Computed values

Calculations on potassium sodium gold arsenide (K3NaAu2As2) [Pm] with HSE06 yield a volume per atom of 28 A^3/atom. Calculations on Sr2RuZnO6 [C2/m] with CHGNet 0.3.0 (machine-learned potential) yield a volume per atom of 13 A^3/atom. With r2SCAN, we obtain for Pb2Hg3Se2Te3 [C2/m] a volume per atom of 29 A^3/atom. With MACE-MPA-0 (machine-learned potential), we obtain for Mn2CrGeS6 [R3] a volume per atom of 18 A^3/atom. Calculations on InGa5Al2As8 [C2] with r2SCAN yield a volume per atom of 23 A^3/atom. Calculations on NaBrF2 [R-3m] with PET-OMat-S (machine-learned potential) yield a volume per atom of 19 A^3/atom. Calculations on the Mg-Au-Ag compound Mg2Au3Ag4 [C2/m] (under 20 GPa pressure) with PBEsol yield a volume per atom of 15 A^3/atom. Calculations on C4H6O2Se2 [P-1] with rVV10 yield a volume per atom of 11 A^3/atom. Calculations on In4B3As7 [R3m] with PET-OMAD-S (machine-learned potential) yield a volume per atom of 22 A^3/atom. Calculations on barium cobalt lithium nitride (Ba2CoLiN) [P4/mmm] with r2SCAN yield a volume per atom of 24 A^3/atom. With HSE06, we obtain for palladium selenide (Pd3Se4) [C2/m] (uniaxial [100] strain of -0.5%) a volume per atom of 19 A^3/atom. Calculations on half-Heusler MgCuSb [F-43m] with LDA yield a volume per atom of 19 A^3/atom. In the lab, MgCuSb (F-43m) shows a volume of 19.55 Å³/atom (diffraction). Calculations on γ''-NbNi3 with PBEsol yield a volume per atom of 12 A^3/atom. Measurements on it find a volume of 12.14 Å³/atom (diffraction). With PBEsol, we obtain for lithium rhodium selenide (LiRhSe2) [P-3m1] (under 4 GPa pressure) a volume per atom of 16 A^3/atom. With rev-vdW-DF2, we obtain for ordered Hf0.75Zr0.25S2 [R-3m] a volume per atom of 23 A^3/atom. With HSE06+D3(BJ), we obtain for niobium tetrafluoride [I4/mmm] a volume per atom of 13 A^3/atom. With PET-OMat-S (machine-learned potential), we obtain for manganese cobalt gallium silicide (Mn4Co2GaSi) [P-4m2] ((001) in-plane biaxial strain of -1.2%) a volume per atom of 11 A^3/atom. With PBEsol, we obtain for CrAl2 [Pnma] (spins alternating (010) planes) a volume per atom of 14 A^3/atom. Calculations on SbGaO2Se [P4mm] ((001) in-plane biaxial strain of +0.75%) with r2SCAN yield a volume per atom of 17 A^3/atom. Calculations on barium zinc germanide (Ba3Zn4Ge2) [C2/m] with PBEsol yield a volume per atom of 27 A^3/atom. With rev-vdW-DF2, we obtain for ZrMoS2Te2 [P-6m2] a volume per atom of 22 A^3/atom. With MACE-MPA-0 (machine-learned potential), we obtain for the V-Ta compound V3Ta5 [P4/mmm] a volume per atom of 16 A^3/atom. With r2SCAN+D3(BJ), we obtain for C12H12N2Po2 [P-1] (remark: doubtful: the cell isn't fully relaxed) a volume per atom of 12 A^3/atom. With HSE06+D3(BJ), we obtain for C10H6Cl2N2O4 [P-1] a volume per atom of 12 A^3/atom. Measurements on it find a volume of 12.18 Å³/atom (230 K, diffraction).